Computed values

With r²SCAN, we obtain for C_N (3-fold site) in MgSiN2 (No. 160) (on 1 of 14 sublattice sites) a computed max. energy gap near E_F of 2.305 eV and a computed electronic gap between occupied and empty levels of 0.000 eV. In experiments on undoped MgSiN2 (wurtzite-type superstructure, orthorhombic, Pna21), the band gap is 5.6 eV (powder, X-ray absorption and emission spectroscopy).
Calculations on F substituting for O (next to 2 Ti) in Ba3ZrTi2O9 (Cmm2) (1 in 18) with AM05 yield a computed max. energy gap near E_F of 2.406 eV and a computed electronic gap between occupied and empty levels of 0.000 eV.
Calculations on Ga_Si (site 1 of 2) in 4H-SiC (on 1 of 16 sublattice sites) with RPBE yield a computed max. energy gap near E_F of 1.948 eV and a computed electronic gap between occupied and empty levels of 0.000 eV. In the lab, undoped SiC (4H, P63mc) shows a band gap of 3.1 eV (298 K).
With HSE06@PBE, we obtain for GeSe2 (No. 122) a computed max. energy gap near E_F of 2.447 eV and a computed electronic gap between occupied and empty levels of 2.447 eV. Experimentally, GeSe2 (amorphous) has an optical gap of 2.2 eV (optical absorption).
With PW91, we obtain for Cl substituting for I (2-fold site) in TlAg2I3 (Cmcm) (1 in 12) a computed max. energy gap near E_F of 2.278 eV and a computed electronic gap between occupied and empty levels of 2.278 eV.
With GFN1-xTB (tight binding), we obtain for Ga_Ti in rutile TiO2 (doped at 1 in 8, biaxially strained by +1.2% in the (001) plane) a computed max. energy gap near E_F of 1.734 eV and a computed electronic gap between occupied and empty levels of 0.000 eV. Experiment gives undoped TiO2 (rutile, P42/mnm) a band gap of 3.1 eV (bulk).
Calculations on neutral Zr_Hf in hafnium zirconium sulfide (Hf2ZrS6) (No. 148) (periodic cell with 36 atoms) with r²SCAN+rVV10 yield a computed max. energy gap near E_F of 1.042 eV and a computed electronic gap between occupied and empty levels of 1.042 eV.
Calculations on neutral v_In in aluminum indium oxide (AlInO3) (No. 155) (periodic cell with 40 atoms) with r²SCAN yield a computed max. energy gap near E_F of 2.733 eV and a computed electronic gap between occupied and empty levels of 0.044 eV.